Computed values

As measured, unstrained AgAlS2 (I-42d) has a volume of 20.80 Å³/atom (diffraction). chalcopyrite silver aluminum sulfide (-2% uniaxial strain along [001]) was studied in PET-OMAD-S (machine-learned potential), where its atomic volume equals 21 Å3/atom. Within r2SCAN+D4, AgO2Sb in C2/c, no. 15 (on the lattice of NaSbO2) is found to have an ε(0) of 20.